DFT results

HSE06 gives (N2H5)2(C6O4Cl2) (space group P21/c) a calculated lowest direct bandgap of 2.43 eV and a calculated Eg (with SOC) of 2.43 eV.
HSE06 predicts that NaFe(AsO4)F (space group C2/c) has a calculated lowest direct bandgap of 3.84 eV.
HSE06 gives CsLiPuO3 (space group P21/m) a calculated lowest direct bandgap of 2.90 eV.
HSE06 gives Na2CuMgCl5 (space group Cmc21, orthorhombic) a calculated lowest direct bandgap of 3.82 eV and a calculated Eg (with SOC) of 3.78 eV.
HSE06 gives BaLaFeO4 (space group I4mm, tetragonal) a calculated lowest direct bandgap of 3.49 eV.
HSE06 gives CsCaScF6 (space group Imma, orthorhombic) a calculated lowest direct bandgap of 8.39 eV and a calculated Eg (with SOC) of 8.37 eV.
r²SCAN gives Tl3Ba2PaO6 (space group C2/m) a calculated lowest direct bandgap of 2.49 eV and a calculated Eg (with SOC) of 2.11 eV.
r2SCAN+rVV10 predicts that Cu2CrSe4 (space group P-42m, tetragonal) has a calculated lowest direct bandgap of 0.30 eV.
HSE06 predicts that BaUO3 (space group Imma) has a calculated lowest direct bandgap of 2.74 eV.
HSE06 predicts that Sr2NpPuO6 (space group P21/c, monoclinic) has a calculated lowest direct bandgap of 2.44 eV.
HSE06 predicts that Ag2CrO4 (space group I-42m) has a calculated lowest direct bandgap of 2.14 eV and a calculated Eg (with SOC) of 2.11 eV. In the lab, Ag2CrO4 (Pnma) shows a band gap of 1.8 eV (295 K, optical absorption edge).
HSE06 gives KCd3Cl7·4H2O (space group P21/m, monoclinic) a calculated lowest direct bandgap of 5.04 eV and a calculated Eg (with SOC) of 4.98 eV.
r²SCAN gives NaCuF4 (space group P21/c, monoclinic) a calculated lowest direct bandgap of 1.60 eV.
HSE06 gives KFeCr2O7(O2) (space group P21/m, monoclinic) a calculated lowest direct bandgap of 1.45 eV.
HSE06 gives Rb2LiCuCl4 (space group Fddd, orthorhombic) a calculated lowest direct bandgap of 4.27 eV and a calculated Eg (with SOC) of 4.25 eV.
HSE06 gives C16H19OP (space group Pc, monoclinic) a calculated lowest direct bandgap of 5.06 eV and a calculated Eg (with SOC) of 4.97 eV.
HSE06 gives Ba3Be2O5 (space group P21/c, monoclinic) a calculated lowest direct bandgap of 5.10 eV and a calculated Eg (with SOC) of 5.01 eV.
HSE06 predicts that SrS3O10 (space group P21/c, monoclinic) has a calculated lowest direct bandgap of 7.22 eV and a calculated Eg (with SOC) of 7.22 eV.
HSE06 predicts that SmMg2H7 (space group P41212, tetragonal) (remark: 4f levels left out) has a calculated lowest direct bandgap of 3.56 eV.
HSE06 predicts that CoP2O6 (space group C2/c, monoclinic) has a calculated lowest direct bandgap of 4.93 eV.
HSE06 predicts that HgGaAlSe2S2 (space group C2) has a calculated lowest direct bandgap of 2.36 eV, a calculated Eg (with SOC) of 2.31 eV and a calculated Eg^dir (with SOC) of 2.31 eV.
GW (G₀W₀@r2SCAN) gives rock-salt KI a calculated lowest direct bandgap of 6.57 eV, a renormalisation factor Z at the valence-band maximum of 0.82, a CBM quasiparticle weight Z of 0.86, a calculated Eg (with SOC) of 6.26 eV and a calculated Eg^dir (with SOC) of 6.26 eV. Experimentally, it has a band gap of 6.2 eV (rocksalt) and a band gap of 6.0 eV (rocksalt).
HSE06 predicts that La5Mo4O16 (space group P1, triclinic) has a calculated lowest direct bandgap of 1.89 eV.
HSE06 gives Rb2CoMnCl6 (space group R-3m, rhombohedral) a calculated lowest direct bandgap of 4.13 eV.
HSE06 predicts that C6H3CsN2O6 (space group P-1, triclinic) has a calculated lowest direct bandgap of 2.42 eV and a calculated Eg (with SOC) of 2.31 eV.
HSE06 predicts that CaMoO4 (space group C2/m) has a calculated lowest direct bandgap of 5.52 eV and a calculated Eg (with SOC) of 5.52 eV. Experiment gives CaMoO4 (I41/a) a band gap of 3.87 eV (powder, optical band gap) and a band gap of 4.76 eV (single crystal, optical absorption edge).
HSE06 predicts that RaPa2S6 (space group P-31m, trigonal) has a calculated lowest direct bandgap of 2.88 eV, a calculated Eg (with SOC) of 2.69 eV and a calculated Eg^dir (with SOC) of 2.74 eV.
HSE06 gives Rb2Ge4O7 (space group P-3m1, trigonal) a calculated lowest direct bandgap of 4.62 eV and a calculated Eg (with SOC) of 4.45 eV.
HSE06 predicts that SrGa4O7 (space group C2/c) has a calculated lowest direct bandgap of 4.37 eV and a calculated Eg (with SOC) of 4.37 eV.
r2SCAN+rVV10 gives C14H28MnN2O12S2 (space group P-1, triclinic) a calculated lowest direct bandgap of 3.18 eV.
r2SCAN+rVV10 gives KSbCl6 (space group C2/c, monoclinic) a calculated lowest direct bandgap of 2.41 eV and a calculated Eg (with SOC) of 2.39 eV.
HSE06 gives Y4Zr3O12 (space group P-1, triclinic) a calculated lowest direct bandgap of 5.96 eV and a calculated Eg (with SOC) of 5.83 eV.